Calculated properties

Ni1 Pd1 Si1 (space group #189), uniaxial [0001] strain of +3% by LDA -> calculated VBM–CBM gap 0.00 eV
In4Ga3AlN8 (space group P3m1) by LDA (remark: doubtful: it includes the strain energy of another functional's geometry) -> enthalpy of formation -0.49 eV/atom
ordered Sc$_{0.5}$In$_{0.5}$N (space group #166) by PET-MAD-S 1.6+D3(BJ) (machine-learned potential) -> bulk modulus B$_{0}$ 201 GPa
rock salt CeTe by r²SCAN -> electronic density of states near the Fermi level (within about 0.2 eV) 3.775 states/eV per atom, mean Fermi velocity ⟨v$_{F}$⟩ 0.969 10⁵ m/s, spin polarisation in the vicinity of the Fermi level 82.40 %, maximum spin magnetic moment on a single atom 0.942 Bohr magnetons [experimental value: ordered moment = 0.3 μB (for Ce)]
O6 Re1 W1 (space group #123), keeping the WMoO$_{6}$ lattice by GGA-PBEsol -> electronic density of states near the Fermi level (within about 0.2 eV) 0.168 states/eV per atom
CuScW2O8 (space group P2) by GGA-PBEsol (remark: doubtful) -> electron effective mass 2.35 mₑ
Al2 Hf1 O6 Sr1 (space group #123) by GGA-PBE -> V/N 10.3 Å3/atom
Al3 Ga2 In1 N6 (space group #8), uniaxial [100] strain of +3% by GGA-PBEsol -> electron effective mass 0.23 mₑ
Ir1 Se1 Te1 (space group #31) by PET-MAD-S 1.6 (machine-learned potential) -> enthalpy of formation -0.29 eV/atom
Al4SbAs3 (space group P-43m) by SCAN -> calculated minimum direct band gap 1.007 eV
Bi1 Li2 Nb1 O6 (space group #146) by MACE-MPA-0 (machine-learned potential) (remark: without LO-TO splitting) -> highest phonon wavenumber at q = 0 (without LO–TO splitting) 675 1/cm
Co3NiSi8 (space group R-3m), -1% biaxial strain in the (0001) plane by GGA-PBEsol -> electronic density of states near the Fermi level (within about 0.4 eV) 0.259 states/eV per atom, strain energy per atom 2.912 meV atom⁻¹, avg. in-plane stress (+ = tension) -3.663 GPa